Simulation summary

When NaZr4Se5 [P63/mmc] is calculated with r2SCAN, the calculated band gap is 0.00 eV.
We ran HSE06 on fourfold-coordinated vacancy adjacent to Zr and Sc in Y2O3 at Δμ(O) = −4 eV and found that its adiabatic detrapping energy of the first captured electron is 2.76 eV, its relaxation energy E_rel of the first electron is 0.994 eV, its U value of the defect is 0.868 eV and its binding energy is -0.145 eV.
When CsIr2Pt2Ga4 [P4/mmm, #123] is calculated with r²SCAN+rVV10, the mean atomic volume is 19.9 Å^3/atom.
When B-type NiSi2/Si (1/3 P in plane 0, doping 2.5 × 10²⁰ cm⁻³) is calculated with our DFT code (LDA), the energy barrier for electrons is 0.262 eV, the ideal work of separation is 2.73 J m⁻², the depth at which the Fermi level lies in the slab's own bands is 0.00 eV and the log10 of the p-type specific contact resistance is -8.86 Ω cm².
When P-site Si in SbO(PO4) [C2/c, #15] is calculated with the study of a defect (r²SCAN, against HSE06's band edges, with one trapped carrier's self-interaction removed), the mid-gap defect formation energy in the most favourable chemical-potential limit is 1.41 eV.
We ran r2SCAN on PdP3 [Im-3, #204] and found that its E_f is -0.29 eV per atom.
When defect chalcopyrite ZnGa2S4 is calculated with r2SCAN, the magnetic moment is 0.00 μB per atom.
When CsBeBN2 [Cm, #8] is calculated with r²SCAN+rVV10, the calculated band gap is 1.67 eV.
When (CH3)(SiH3)PH on a Si–Ge dimer of Si(100) at −3% strain is calculated with CCSD(T) embedded in MP2, the binding energy for molecular adsorption is 1.54 eV, the hydrogen transfer barrier is 0.819 eV, the dissociated-state binding energy Eb is 2.59 eV and the energy released by dissociation (−ΔE_diss) is 1.05 eV.
When three-coordinated O vacancy next to the Sn dopant in HfO2 (Δμ(O) = −3 eV) is calculated with VASP (PBEsol, Makov-Payne), the relaxation energy E_rel of the first electron is 1.35 eV, the U value of the defect is -0.512 eV and the binding energy is 0.393 eV.
In experiments on MoSi2 (I4/mmm), the formation enthalpy is -132 kJ/mol, or -0.455 eV/atom (298 K, Knudsen effusion). We ran r2SCAN on alpha-MoSi2 and found that its E_f is -0.47 eV per atom.
When WSe2: monolayer WSe2 with 2 Nb added, and 1 Se and 2 W removed, structure d4ef4f is calculated with our DFT code (PBEsol), the total energy change from the initial state is -3.74 eV.
We ran r2SCAN on CdZrMo2S6 [P63/m, #176] and found that its E_f is -1.08 eV per atom.
When Pt3Zn [P2/m] is calculated with r2SCAN, the magnetic moment is 0.00 μB per atom.
We ran HSE with exchange set by host (25% Si, 33% Ge) on 1100 °C-grown Si with 10^19.23/cm³ B doping and found that its log₁₀(p/cm⁻³) is 19.23 and its supersaturation Δμ is -0.113 eV.
When the dimerized H3CO–Si(O)(O)–Si–NH2 surface strained by +0.5% is calculated with VASP (PBE, half hole), the O 1s chemical shift is 0.57 eV, the Si 2p XPS shift of the left-hand atom is 2.72 eV and the 2p core-level shift (CLS) of the right-hand silicon atom is 0.87 eV.